Computed values

1. TiNb2Mo3 (space group Cmmm): HSE06 D(E) averaged from about 0.2 eV below to about 0.2 eV above E_F 0.845 states/eV per atom
2. Ba2GdSbO6 (space group Fm-3m): r2SCAN+SOC largest local spin magnetic moment μ_spin 6.716 Bohr magnetons, maximum on-site orbital magnetic moment (absolute value) 0.004 Bohr magnetons
3. Ba2BrP (space group R-3m, #166), constrained to the Ba2PCl lattice: HSE06 calculated bandgap 1.71 eV
4. CsZnAgSe2 (space group Cmme): N12 electron band mass 0.25 m₀
5. NbGa3 (space group I4/mmm), +0.8% uniaxial strain along [001]: r2SCAN longitudinal stress in uniaxial tension (+) or compression (−) 2.020 GPa
6. plumbous oxide (space group Pnma, #62): r2SCAN+rVV10 (remark: doubtful) distance from O to its farthest first-shell neighbor 2.354 Å
7. ordered Sn0.5Ge0.25Si0.25 (space group P-4m2, #115): revTPSS E_form 0.09 eV atom⁻¹
8. F4Tl2V (space group I4/mmm, #139): PET-OMat-S (machine-learned potential) VRH shear modulus G 8.74 GPa, Young's modulus (Voigt–Reuss–Hill average) 24.49 GPa, stiffness matrix element C11 92.77 GPa, stiffness matrix element C12 22.78 GPa, stiffness matrix element C13 24.42 GPa, stiffness matrix element C33 52.78 GPa
9. S3SeTe2V3 (space group Cm, #8): PBEsol D(E) averaged from about 0.2 eV below to about 0.2 eV above E_F 0.500 states/eV per atom, spin polarization ratio near the Fermi energy -26.43 %, largest local spin magnetic moment μ_spin 0.898 Bohr magnetons
10. ordered Sn0.5Si0.125Ge0.375 (space group R3m, #160): r2SCAN volume 28.5 A^3/atom
11. N4TiV2Zr (space group Cmmm, #65): PBEsol (remark: not the ground state; doubtful) volume 9.6 A^3/atom
12. F3O4PSn3 (space group P1, #1), constrained to the Ge3PO4F3 lattice: r2SCAN (remark: without LO-TO splitting) ω_max(Γ) 1064 1/cm; vs measured: unstrained F3O4PSn3 (R3): highest zone-centre phonon = 1058 cm⁻¹ (powder, FTIR absorption in KBr)
13. copper indium ditelluride (space group Cm, #8): LDA calculated bandgap 0.00 eV; vs measured: CuInTe2 (I-42d): band gap = 0.96 eV
14. KPZn (space group P63/mmc, #194): PBEsol volume 23.7 A^3/atom; vs measured: volume = 24.48 Å³/atom (diffraction)
15. CaPb2S3 (space group P-3m1, #164): PBEsol bulk modulus 61 GPa
16. AgK2NaO2 (space group P-4m2, #115): PBEsol (remark: doubtful) total (electronic + ionic) dielectric constant 24.8